At the a fit to the RPA's screening (on r²SCAN's bands) level, MgAl2Se4 [R-3m] shows a screening wave vector of 1.19 Å⁻¹. According to r²SCAN+rVV10, NaLaTiO4 [P4/nmm, no. 129] has an energy above the convex hull of competing phases of 2 meV atom⁻¹. According to VASP (PBEsol with hybrid band edges), P-doped ZnTe (10^19.2 cm⁻³) grown at 1000 °C with an anion share of 0.3 has a log₁₀ of the hole density in cm⁻³ of 19.19, an acceptor ionization energy of 0.0447 eV, a compensating charge density (log10 of the value in cm⁻³) of 17.6 and a chemical-potential supersaturation of -0.0585 eV. According to r²SCAN+rVV10, L12 Pt3Sn [Pm-3m] has an atomic volume of 16.1 Å3/atom. Experiment gives Pt3Sn (Pm-3m) a volume of 16.00 Å³/atom (diffraction). At the r²SCAN level, the (100) surface plane of YTiO2N [Cc, no. 9] shows an E_surf of 1.56 J m-2. At the r²SCAN level, ThIr [Cmcm] shows a D_calc of 15.02 g cm⁻³, an energy above the convex hull of competing phases of -181 meV atom⁻¹, a cohesive energy per atom of 7.62 eV/atom and a density of states at the Fermi level of 0.59 per eV per atom. At the r²SCAN level, SrCdP2O7 [P21/c, no. 14] shows a D_calc of 4.12 g cm⁻³, an energy above the convex hull of competing phases of -10 meV atom⁻¹ and a cohesive energy per atom of 5.27 eV/atom. At the DFT code (r²SCAN) level, CdTe with 20% CdSe, doped with 10^17.3 cm⁻³ As, grown at 600 °C with anion share 0.5 (remark: in holes, at the solubility limit) shows a log₁₀ of the upper limit on doping in cm⁻³ of 17.85. According to r²SCAN, interstitial H in ZrCu2Si2 [I4/mmm] has an interstitial hydrogen binding energy of -1.49 eV, a volume change on inserting one H atom of 3.5 Å³ and a change in total magnetization of the cell upon insertion of one H atom of 0.00 Bohr magnetons. According to our DFT code (PBEsol), Si: the Si(001) surface with 2 B and 4 H added, structure 20c31d has an energy relative to the starting structure of -3.81 eV. At the r²SCAN level, Li5O2(OH) [P21, no. 4] shows a calculated min. direct gap of 5.10 eV. At the GGA-PBEsol level, the Si-terminated 3C-SiC(111) surface with 2/3 ML H and 1/3 ML OH at a strain of −0.5% (remark: counted from the hydrogen-terminated face) shows a surface stress change of 0.0262 N/m. At the r²SCAN+rVV10 level, the (110) surface of TlAg2AuTe2 [C2/m] (remark: perhaps lowered by a distortion) shows an E_surf of 0.42 J m-2. At the r²SCAN+rVV10 level, the (001) surface plane of ScPSe [P4/nmm, no. 129] shows an E_surf of 0.33 J m-2. At the HSE06 configuration-coordinate curves (equal parabolas), with PBE+U band edges corrected to HSE06 level, the Mg point defect in the Al24Ga12N36 host shows an activation energy for hole capture of 0.0181 eV. At the DFT code (r²SCAN) level, 10^20.18 cm⁻³ Ga-doped germanium grown at a temperature of 600 °C (remark: an upper limit) shows a compensating charge density (log10 of the value in cm⁻³) of 12. According to r²SCAN+rVV10, AlOBr [Pmmn] has a self-trapped hole (STH) binding energy of 0.47 eV and a separation between the STH level and the top of the valence band of 1.44 eV. According to r²SCAN, YNi4As2 [P42/mnm, no. 136] has a D_calc of 8.10 g cm⁻³, a cohesive energy per atom of 4.71 eV/atom and a density of states at the Fermi level of 0.73 per eV per atom. At the DFT code (LDA) level, −2%-strained GaN heterostructure with two AlN monolayers and then four GaN/AlN monolayer pairs, a top layer of HfN and indium in plane 2 of the channel (remark: planes in order from the GaN) shows a smallest buckling amplitude among the nitride planes of 0.58 Å and a 2DEG depth of 3.44 Å. According to our DFT code (PBEsol), SiC: 4H-SiC with 2 N and 1 Si added, structure 9731df has an energy relative to the starting structure of -1.26 eV. According to r²SCAN, TlHf2TiS6 [P-62m, no. 189] has an E_form of -1.54 eV/atom. At the r²SCAN level, Sc3Cu4Si4 [Immm, no. 71] shows a D_calc of 5.08 g cm⁻³, an energy above the convex hull of competing phases of -33 meV atom⁻¹, a cohesive energy per atom of 4.86 eV/atom and a density of states at the Fermi level of 0.20 per eV per atom. At the r²SCAN level, the (001) surface of Pd6P [I4/mmm] shows an E_surf of 1.49 J m-2. At the learned potential, on a structure that it relaxed and DFT didn't level, the (110) surface plane of RuB2 [Pmmn, no. 59] shows a MLIP adsorption energy E_ads of N at the MLIP-relaxed geometry of 0.11 eV, a MLIP adsorption energy E_ads of O at the MLIP-relaxed geometry of -0.52 eV and an E_ads(N) − E_ads(O) (MLIP relaxation and energies) of 0.63 eV. At the GGA-PBE level, BaNiAs [P63/mmc] shows a magnetic moment of 0.00 μ_B/atom. At the r²SCAN level, Ga2Ti4N3 [R-3m, no. 166] shows a calculated band-gap energy of 0.00 eV. At the r²SCAN level, PbLaSnF7 [P1] (no spin) shows an atomic volume of 16.4 Å3/atom. At the GGA-PBE level, B2 RuSi shows a D_calc of 8.47 g cm⁻³, an energy above the convex hull of competing phases of 6 meV atom⁻¹, a cohesive energy per atom of 6.29 eV/atom and a density of states at the Fermi level of 0.14 per eV per atom. In the lab, it shows a density of 8.5 g/cm³ (β, B2). At the r²SCAN+rVV10 level, Th2COSe [P63mc, no. 186] shows an E_form of -2.18 eV/atom. At the optB86b-vdW level, Sc2CI2 [R-3m] shows a D_calc of 5.16 g cm⁻³, an energy above the convex hull of competing phases of 25 meV atom⁻¹ and a density of states at the Fermi level of 0.07 per eV per atom. At the r²SCAN+rVV10 level, NbSiAs2Te [P3m1, no. 156] shows a D_calc of 5.60 g cm⁻³, an energy above the convex hull of competing phases of 96 meV atom⁻¹, a cohesive energy per atom of 4.36 eV/atom and a density of states at the Fermi level of 0.23 per eV per atom. According to r²SCAN, Ni3OsIr2Pt2 [P4/nmm, no. 129] (remark: the magnetic order is undecided) has a maximum atomic magnetic moment μ_max of 0.97 Bohr magnetons, a magnetic polarization J of 0.36 T, a magnitude of the spin polarisation of the Fermi-level density of states of 41 % and an energy gain of the FM state over the most stable alternative spin configuration of 0.0 meV per magnetic atom.